Calculated properties

According to vdW-DF2, CdCl2-type nickel dichloride has a calculated direct band gap of 1.44 eV. In experiments on it, the band gap is 4.7 eV. At the LDA level, Na₂In₂GeSe₆ (space group Cc, no. 9) shows a calculated direct band gap of 1.29 eV. Experiment gives it a band gap of 2.47 eV (monoclinic). According to HSE06, Pr₂Te₄O₁₁ (space group C2/c, no. 15) (remark: 4f levels left out) has a calculated direct band gap of 4.93 eV. At the LC-ωPBE level, demicheleite-(Cl) (bismuth sulfide chloride) (using the r2SCAN-rVV10 relaxed structure) shows a calculated direct band gap of 7.15 eV. When BiSCl (Pnma) is measured, the band gap is 1.89 eV (SbSI type). According to mBJ, α-copper indium diselenide (r2SCAN-optimized structure) has a calculated direct band gap of 0.39 eV. In experiments on it, the band gap is 1.02 eV (chalcopyrite). At the r²SCAN0 level, cesium bismuth bromide perovskite shows a calculated direct band gap of 4.14 eV. Measurements on it find an optical gap of 2.58 eV (layered vacancy-ordered triple perovskite, powder, 300 K, diffuse reflectance). According to evGW0, Cs2In2(Te4O10)(TeO3)2 (space group P-1) (on the r2SCAN structure) has a calculated direct band gap of 5.51 eV. According to DD-RSH-CAM with spin-orbit coupling, wurtzite GaN (space group P63mc) (on the r2SCAN structure) has a calculated direct band gap of 3.62 eV. As measured, GaN (P63mc) has a band gap of 3.39 eV (300 K). At the G₀W₀@HSE06 level, chalcopyrite lithium gallium telluride (using the r2SCAN-rVV10 relaxed structure) shows a calculated direct band gap of 3.18 eV. Measurements on it find a band gap of 2.41 eV (chalcopyrite, single crystal, 298 K). At the LDA level, NbS₂Cl₂ (space group C2/m, no. 12) shows a calculated direct band gap of 1.24 eV. According to MS2, Pb₂O₃ (lead sesquioxide) (space group P2₁/c, no. 14) has a calculated direct band gap of 1.35 eV. According to HSE06, corrected for spin-orbit coupling, CoSb3 (space group Im-3) has a calculated direct band gap of 0.75 eV. In the lab, it shows a band gap of 0.23 eV (skutterudite). According to mTASK, KBaB₅O₉ (space group P2₁/c, no. 14) (r2SCAN-optimized structure) has a calculated direct band gap of 8.56 eV. At the HISS level, In2Te3 (space group Imm2) (on the r2SCAN+rVV10 structure) shows a calculated direct band gap of 1.24 eV. As measured, In2Te3 (F-43m) has a smallest direct gap of 1.14 eV (298 K). According to PBE0, ferroelectric lithium tantalate (r2SCAN-optimized structure) has a calculated direct band gap of 6.21 eV. Experiment gives it a smallest direct gap of 4.9 eV (298 K). At the PBE0 level, MnGeAs2 (space group I-42d) (on the r2SCAN structure) shows a calculated direct band gap of 2.55 eV.